Computed values

Within DFT (LDA), gamma′-tetracobalt nitride (+1.6% biaxial strain in the (001) plane) is found to have a net magnetic moment of 1.21 μB per atom. hexagonal W3TiC4 (P-6m2) was studied in DFT-PBEsol (remark: doubtful: two programs disagree under PBEsol), where its net magnetic moment equals 0.07 μB per atom. Within vdW-DF-cx, MnPtCu2 (I4/mmm) is found to have a net magnetic moment of 1.03 μB per atom. Within HISS, TiN (P-6m2) is found to have a net magnetic moment of 0.49 μB per atom. Within r2SCAN+rVV10, cubic Ni2SnO4 (Fd-3m) (on the lattice of Ni2GeO4) is found to have a net magnetic moment of 0.57 μB per atom. CaMnSiCO6 (R3) was studied in PBEsol+SOC, where its net magnetic moment equals 0.50 μB per atom. Within TM, cubic CrCo2Zn (Fm-3m) is found to have a net magnetic moment of 0.52 μB per atom. Within PBEsol+SOC, hcp cobalt metal (P6_3/mmc) (-1% uniaxial strain along [1-100]) is found to have a net magnetic moment of 1.57 μB per atom. As measured, unstrained Co (P63/mmc) has a saturation moment per atom of 1.72 μB (single crystal, Magnetization curves down to 2.4 K). orthorhombic FePtPdCu (F222) was studied in r2SCAN+rVV10, where its net magnetic moment equals 1.00 μB per atom. trigonal MnAl2Pd9 (P-3m1) was studied in rVV10, where its net magnetic moment equals 0.35 μB per atom. Within DFT (r2SCAN), rhombohedral NaMoCl6 (R-3) (+2% uniaxial strain along [0001]) is found to have a net magnetic moment of 0.12 μB per atom. Within DFT-PBEsol, orthorhombic NbVFe (Imma) (+2.4% biaxial strain in the (010) plane, other dimensions held) is found to have a net magnetic moment of 0.26 μB per atom.